r2SCAN+U gives TlScCr2O8 [P-3m1] a volume of 16.7 Å³/atom.
r2SCAN+rVV10 predicts that monoclinic Bi3SbTe6 [P21/m] has a net moment of 0.00 μB/atom.
r2SCAN+U predicts that monoclinic niobium vanadium oxide (NbVO4) [C2/m] has an energy of formation of -2.83 eV/atom.
strained cells' levels (r2SCAN, without spin-orbit coupling) gives monoclinic bismuth indium selenide (BiInSe3) [P21/m] an electrons' deformation potential of 2.2 eV.
r2SCAN+U+rVV10 gives CrO(PO4) [P4/n] a bulk modulus of 55 GPa.
r2SCAN predicts that the (111) face of monoclinic calcium lead ruthenium oxide (CaPb2RuO6) [P21/c] (remark: perhaps lowered by a distortion) has a surface energy of 0.70 J/m2.
r2SCAN gives monoclinic Sr2AgAl3 intermetallic [Cm] a phonon-limited resistivity at 300 K along the best direction in r2SCAN, with any correction for spin-orbit coupling of 33.71 μΩ cm.
r2SCAN+rVV10 predicts that Mg4Se3S [R3m] has a lattice thermal conductivity along a at 300 K by the Boltzmann equation in r2SCAN of 18.17 W/(m K), a lattice thermal conductivity along b at 300 K by the Boltzmann equation in r2SCAN of 18.17 W/(m K), a lattice thermal conductivity along c at 300 K by the Boltzmann equation in r2SCAN of 12.16 W/(m K), a free path beyond which half of the heat is carried at 300 K by the Boltzmann equation in r2SCAN of 72.7 nm, a mean lattice thermal conductivity with one isotope of each element at 300 K by the Boltzmann equation in r2SCAN of 17.29 W/(m K) and a share of the heat-carrying phonons' scattering that is by four-phonon collisions at 300 K by the Boltzmann equation in r2SCAN of 14.4 %.
r2SCAN predicts that tetragonal rubidium strontium niobium oxide (RbSrNb2O6) [P4/mmm] has a volume of 13.1 Å³/atom.
r2SCAN+rVV10 gives monoclinic Mg(ClO4)2 [P21/c] a volume of 12.5 Å³/atom. Experimentally, Mg(ClO4)2 (P21/c) has a volume of 12.82 Å³/atom (296 K, diffraction).
r2SCAN gives cubic MnFe3 intermetallic [Pm-3n] a density of 7.56 g/cm³, an energy above competing phases of 123 meV/atom, a cohesive energy of 4.18 eV/atom and a states at Fermi level of 0.35 per eV per atom.
r2SCAN with the coupling to phonons predicts that monoclinic Ti8N2H [C2/m] has a Sommerfeld coefficient γ in r2SCAN of 23.49 mJ/(mol K²).
Ziman's formula (on r2SCAN's electron-phonon coupling, with PBEsol's spin-orbit correction) predicts that hexagonal zirconium zinc antimonide (Zr5ZnSb3) [P63/mcm] has a rise of the phonon-limited resistivity with temperature at 300 K in r2SCAN, with any correction for spin-orbit coupling of 0.361 % per K.
GW (G₀W₀@r2SCAN) predicts that orthorhombic magnesium zinc sulfide (MgZn2S3) [Cmc21] (start: r²SCAN) has a calculated band gap of 4.28 eV.
r2SCAN+rVV10 predicts that monoclinic rubidium copper bromide (RbCuBr2) [C2/c] has a net moment of 0.00 μB/atom.
r2SCAN gives Ca3Rh2Bi3 [Cmcm] a density of 7.75 g/cm³, an energy above competing phases of 35 meV/atom, a cohesive energy of 3.71 eV/atom and a states at Fermi level of 0.47 per eV per atom.